According to DFT-HSE06, tetragonal Mn3O2F4 in P42/mnm has a calculated bandgap of 3.13 eV.

According to DFT-HSE06, monoclinic InTeSe3 in P21/m has a calculated bandgap of 0.00 eV.

According to DFT-r2SCAN, rhombohedral Zr7PS12 in R-3 has a calculated bandgap of 0.00 eV.

At the DFT-HSE06 level, hexagonal NbFrTe3 in P63mc shows a calculated bandgap of 0.00 eV.

At the DFT-HSE06 level, monoclinic InBaTe2 in P21/c shows a calculated bandgap of 0.00 eV.

At the r²SCAN+rVV10 level, Cs2NbCl4F2 in C2/m shows a calculated bandgap of 1.28 eV.

According to DFT-HSE06, orthorhombic HgBaSe2 in Pmc21 has a calculated bandgap of 1.56 eV. Experiment gives it a band gap of 1.56 eV (optical diffuse reflectance spectroscopy).

According to DFT-HSE06, orthorhombic WCaBa2N4 in Pbca has a calculated bandgap of 3.46 eV.

At the DFT-HSE06 level, monoclinic FeTlCsBr4 in P21/m shows a calculated bandgap of 3.50 eV.

At the DFT-HSE06 level, monoclinic YbCaI4 in C2/m shows a calculated bandgap of 3.10 eV.

According to DFT-r2SCAN, orthorhombic InPd2Ca6 in Immm has a calculated bandgap of 0.00 eV.

According to DFT-r2SCAN, monoclinic ZnNiCa in C2/m has a calculated bandgap of 0.00 eV.